{"compound": "Al2Si2O7", "space_group": "C2/m", "method": "r²SCAN", "B0 [GPa]": 195}
{"compound": "Ca3Ni9Zn4Al2", "space_group": "Cmmm", "method": "r²SCAN", "computed E_gap [eV]": 0.00}
{"compound": "Ta7Fe3B8", "space_group": "P6/mmm", "method": "GGA-PBE", "average volume per atom [Å^3/atom]": 10.9, "measured": "volume 10.86 Å³/atom (295 K, diffraction)"}
{"compound": "PdNiCl4", "space_group": "P21/m", "method": "r2SCAN+U+rVV10", "maximum magnetic moment on an individual atom [μB]": 1.67, "net magnetization [T]": 0.00, "FM stabilisation energy against the most favourable competing order [meV per magnetic atom]": -5}
{"compound": "SnAg2Rb2Se4", "space_group": "Ibam", "method": "r2SCAN+rVV10", "E_f [eV/atom]": -0.77}
{"compound": "perovskite PdLaO3", "method": "r²SCAN", "ratio of O(p) PDOS to total DOS at EF [%]": 37}
{"compound": "SnNiTh", "space_group": "Pnma", "method": "r²SCAN", "theoretical density [g/cm3]": 10.34, "E_coh [eV/atom]": 5.21, "N(EF) [per eV per atom]": 0.362}
{"compound": "RuEu2H6", "space_group": "Fm-3m", "method": "r2SCAN+U, with Eu²⁺ and U = 5 eV", "energy position of the first unoccupied 4f state from r²SCAN+U [eV]": 10.8, "position of the highest occupied 4f level (r2SCAN+U) [eV]": 0.5}
{"compound": "Bi4Au3La3", "space_group": "I-43d", "method": "r2SCAN+rVV10", "average volume per atom [Å^3/atom]": 27.6}
{"compound": "Mo2O3", "space_group": "R-3c", "method": "r2SCAN+U", "current spin polarization along the optimal direction [%]": 0.0, "largest altermagnetic splitting between spin-up and spin-down bands [eV]": 0.00, "average altermagnetic spin splitting [eV]": 0.000, "energy by which the lowest altermagnetic ordering is favored over its best non-AM competitor [meV per magnetic atom]": -195.2}
{"compound": "LuGeSbO6", "space_group": "P312", "method": "HSE", "magnetic moment per atom [Bohr magnetons per atom]": 0.00}
{"compound": "Ni2EuAs2", "space_group": "I4/mmm", "method": "r²SCAN", "magnetic moment per atom [Bohr magnetons per atom]": 0.00}
{"compound": "PbCs3F5", "space_group": "Pm", "method": "r²SCAN", "E_f [eV/atom]": -2.74}
{"compound": "PbTl2Te2", "space_group": "R-3m", "method": "r2SCAN+rVV10", "shear elastic modulus [GPa]": 17, "E [GPa]": 43}
{"compound": "As2O2Cl6", "space_group": "C2/m", "method": "r2SCAN+rVV10", "computed E_gap [eV]": 2.69}
{"compound": "ordered Cs1.5Rb0.5O", "space_group": "R3m", "method": "r2SCAN+rVV10", "average volume per atom [Å^3/atom]": 31.1}